{"formula": "C54 RuAl2", "xc": "PBEsol", "volume [Å³/atom]": 13.8}
{"formula": "Ge1 Y1", "sg": "I41/amd", "xc": "r2SCAN", "volume [Å³/atom]": 22.8}
{"formula": "Cs2 Pd1 Sb2", "sg": "Cmcm", "xc": "PBEsol", "volume [Å³/atom]": 37.9}
{"formula": "Ba2 In1 Mg1 Sr4", "sg": "P4mm", "xc": "PET-OMat-S (machine-learned potential)", "volume [Å³/atom]": 47.8}
{"formula": "Mg3La4Co2", "sg": "P2/m", "xc": "r2SCAN", "volume [Å³/atom]": 27.1}
{"formula": "Br1 Cl5 Pd1 Tl2", "sg": "I4mm", "xc": "PBEsol", "volume [Å³/atom]": 25.5}
{"formula": "Ag1 In1 Mg1 Se3", "sg": "Cm", "xc": "N12", "volume [Å³/atom]": 27.0}
{"formula": "YbNi2P2", "sg": "Fmmm", "xc": "GAM", "volume [Å³/atom]": 13.1}
{"formula": "MgZr3Sc3Sn", "sg": "Pm", "xc": "PET-OMat-S (machine-learned potential)", "volume [Å³/atom]": 22.7}
{"formula": "rock-salt barium polonide", "xc": "PBEsol", "volume [Å³/atom]": 44.3}
{"formula": "B6 Ta1 W2", "sg": "R-3m", "xc": "MS-PBEl", "volume [Å³/atom]": 8.9}
{"formula": "Ti2SiGe3", "sg": "Pm", "xc": "r2SCAN", "volume [Å³/atom]": 15.6}
{"formula": "Pd2NiSiGe3", "sg": "Cm", "xc": "r2SCAN", "volume [Å³/atom]": 16.0}
{"formula": "CrSi2-type tantalum digermanide", "xc": "r2SCAN", "volume [Å³/atom]": 16.0, "expt.": "volume = 15.79 Å³/atom (diffraction)"}
{"formula": "Mg1 Sb2 Sr2", "sg": "Cmc21", "xc": "r2SCAN", "volume [Å³/atom]": 34.3}
{"formula": "Bi3 Sb1 Sc6 Te2", "sg": "C2", "xc": "MACE-MPA-0 (machine-learned potential)", "volume [Å³/atom]": 26.5}
{"formula": "As2 Ga1 In1", "sg": "Cmmm", "xc": "PBEsol", "volume [Å³/atom]": 26.8}
{"formula": "Al3 Co2 W3", "sg": "P-62m", "xc": "EAM (force field)", "volume [Å³/atom]": 16.0}
{"formula": "Ca2GeTe3", "sg": "Immm", "xc": "HSE06", "volume [Å³/atom]": 30.7}
{"formula": "Cd1 O6 Sn1 W1", "sg": "P42nm", "xc": "r2SCAN", "volume [Å³/atom]": 12.4}
{"formula": "Al1 As1 Hf2 Ni2", "sg": "I-42d", "xc": "HSE06", "volume [Å³/atom]": 16.7}
{"formula": "ZrTiMo2C4", "sg": "C2/m", "xc": "PBEsol", "volume [Å³/atom]": 10.7}
{"formula": "C8 Nb2 Sc2 Ti1 Zr3", "sg": "C2/m", "xc": "r2SCAN+rVV10", "volume [Å³/atom]": 12.0}
{"formula": "Cu4CoSnSiS7", "sg": "P1", "xc": "HSE06", "remark": "not the ground state", "volume [Å³/atom]": 19.0}
{"formula": "Ag2 As1 S4 Tl1", "sg": "I222", "xc": "LDA", "volume [Å³/atom]": 21.5}
{"formula": "zinc-blende scandium nitride", "sg": "F-43m", "xc": "PBEsol", "volume [Å³/atom]": 14.2, "expt.": "ScN (Fm-3m): volume = 10.94 Å³/atom (diffraction)"}
{"formula": "Ge1 Si3 Sn6", "sg": "Imm2", "xc": "PBEsol", "volume [Å³/atom]": 28.6}
{"formula": "O4 Pt1 Sn1", "sg": "C2/m", "xc": "rVV10", "volume [Å³/atom]": 12.6}
{"formula": "Cd1 Cs2 Hg1 Li2 Se4", "sg": "C222", "xc": "r2SCAN", "volume [Å³/atom]": 28.9}
{"formula": "La4 Po3 Te1", "sg": "Pm-3m", "xc": "HSE06", "volume [Å³/atom]": 35.5}
{"formula": "Nb1 Sn2", "sg": "I4/mcm", "xc": "PET-OMat-S (machine-learned potential)", "volume [Å³/atom]": 22.9, "expt.": "Nb1 Sn2 (Fddd): volume = 22.12 Å³/atom (diffraction)"}
{"formula": "Cd1 Hg1 S1 Se1", "sg": "Pmn21", "xc": "PET-OMAD-S (machine-learned potential)", "volume [Å³/atom]": 26.7}